Calculated properties

crystal & symmetry & case & expt. & functional & remark & result \\
\hline
cubic PdNi & Pm$\bar{3}$m & - & - & optB88-vdW & - & density of states within about 0.2 eV of the Fermi energy 1.625 states/eV per atom; Fermi velocity averaged over the Fermi surface 3.087 10⁵ m/s; largest atomic spin magnetic moment 0.002 μ_B \\
monoclinic Ga$_4$TeSe$_2$S & Cm & (001) biaxial strain, ε = -1.2% & - & PBEsol & - & computed bandgap 0.32 eV \\
trigonal HfSnS$_4$ & P3m1 & - & - & PBE & doubtful: it includes the strain energy of another functional's geometry & formation enthalpy -1.00 eV per atom \\
orthorhombic Na$_2$Bi$_2$Te$_3$Se & Imm2 & - & - & HSE06@PBE & - & computed lowest direct bandgap 0.895 eV \\
WMoS4 & - & sheet, +1.5% uniaxial strain in its plane, at right angles to a shortest lattice vector, other dimensions held & - & PBE+SOC & - & work function Φ 5.67 eV \\
cubic RuCoNi$_2$ & F$\bar{4}$3m & - & - & PBEsol & doubtful & density of states within about 0.2 eV of the Fermi energy 1.577 states/eV per atom \\
NaCoGe3O8 & Pc & - & - & PBE+U & - & total magnetic moment per atom 0.31 Bohr magnetons per atom \\
L12 MnPt$_3$ & - & - & - & PBEsol & doubtful & density of states within about 0.2 eV of the Fermi energy 0.808 states/eV per atom; Fermi velocity averaged over the Fermi surface 3.873 10⁵ m/s \\
cubic Cs$_2$TlNiF$_6$ & Fm$\bar{3}$m & - & - & r2SCAN & - & largest atomic spin magnetic moment 1.620 μ_B \\
monoclinic CuZn$_3$O$_4$ & Cm & - & - & SevenNet-l3i5 (machine-learned potential) & - & lowest zone-center optical phonon frequency (negative if imaginary) 67.11 cm^-1 \\
tetragonal AlMnLa2S6 & P4/mmm & - & - & PBEsol & - & density ρ 4.723 g/cc; ⟨d$_{NN}$⟩ 2.472 Å; length of lattice vector a 4.608 Å; unit-cell parameter c 9.141 Å; average S-site bond length (2 nearest neighbors) 2.298 Å \\
monoclinic Na$_2$CoFeF$_6$ & C2/m & - & - & HSE03 & - & total magnetic moment per atom 0.70 Bohr magnetons per atom \\
rhombohedral SrZnSeTe & R3m & - & - & PBEsol & - & electron effective mass 0.28 m₀ \\
rhombohedral ordered Hf$_{0.25}$Ti$_{0.75}$N & R$\bar{3}$m & - & - & r2SCAN & - & length of lattice vector a 3.058 Å; unit-cell parameter c 29.81 Å; density ρ 7.803 g/cc; ⟨d$_{NN}$⟩ 2.150 Å; shortest center-to-vertex distance in the Ti coordination polyhedron 2.134 Å; largest Ti–ligand distance in the first coordination shell 2.160 Å \\
trigonal Cu4 S1 Se1 Te2 & P3m1, #156 & - & - & MACE-MPA-0 (machine-learned potential) & - & bulk elastic modulus 56 GPa \\
Cs2SnF6 & Fm-3m & at 5 GPa & - & PBEsol & - & electron effective mass 0.70 m₀ \\
cubic ThY & Pm$\bar{3}$m & - & - & PBEsol & - & density of states within about 0.2 eV of the Fermi energy 1.564 states/eV per atom; Fermi velocity averaged over the Fermi surface 3.502 10⁵ m/s \\
Ge3SiO8 & P2 & -1% biaxial strain in the (001) plane & - & rigid-ion Morse (force field) & - & volume per atom 9.0 Å³/atom \\
GaP & - & - & highest zone-centre phonon 366 cm⁻¹ (300 K, infrared reflectivity) & LDA & without LO-TO splitting & highest-frequency Γ mode without LO–TO splitting 364 cm^-1 \\
BaSrHf2O6 & P4/mmm & +0.75% biaxial strain in the (001) plane & - & rSCAN & - & computed bandgap 4.20 eV \\
HfTi & Cm & - & - & r2SCAN & - & formation enthalpy 0.04 eV per atom \\
tetragonal AgBiO$_2$ & P4mm & - & - & MACE-MPA-0 (machine-learned potential) & doubtful: it relaxed to a cell whose proportions differ from the given one's by over 8%; without LO-TO splitting & highest-frequency Γ mode without LO–TO splitting 374 cm^-1 \\
rock salt NaBr & - & +4.5% biaxial (001) strain at constant perpendicular cell length & - & PBEsol & - & lowest zone-center optical phonon frequency (negative if imaginary) 88.17 cm^-1 \\
monoclinic PtZnSe$_2$ & C2/m & - & - & PBE & - & volume per atom 21.6 Å³/atom \\
Ti3Al & P63/mmc & -0.75% biaxial strain in the (0001) plane & unstrained Ti3Al (P63/mmc): band gap 0 eV (metallic, no gap) & PBEsol & - & computed bandgap 0.00 eV \\
monoclinic TiSiO$_4$ & P2$_1$ & - & - & r2SCAN & - & formation enthalpy -3.09 eV per atom \\
cubic HfO2 & Fm-3m & - & - & PBE & - & lowest zone-center optical phonon frequency (negative if imaginary) 231.9 cm^-1 \\
tetragonal SnSi$_6$C$_7$ & I$\bar{4}$m2 & - & - & GFN1-xTB (tight binding) & - & computed lowest direct bandgap 2.007 eV \\
monoclinic Zr$_5$C$_2$N$_3$ & C2/m & - & - & r2SCAN & - & length of lattice vector a 10.38 Å; b 4.630 Å; unit-cell parameter c 7.339 Å; density ρ 6.948 g/cc; ⟨d$_{NN}$⟩ 2.299 Å; lattice angle β of the conventional cell 135.0 ° \\
trigonal AlB$_2$N$_3$ & P$\bar{3}$m1 & - & - & LDA & doubtful: it includes the strain energy of another functional's geometry & formation enthalpy -0.81 eV per atom \\
orthorhombic ordered Ge$_{0.125}$Si$_{0.875}$ & Amm2 & (100) biaxial strain, ε = +0.5% & - & GFN1-xTB (tight binding) & doubtful: the gap is so narrow that the bands may be inverted & electron effective mass 0.29 m₀ \\
wurtzite-derived ZnSiN$_2$ & - & - & - & mBJ & doubtful & hole conductivity effective mass (directional harmonic mean) 1.447 m₀ \\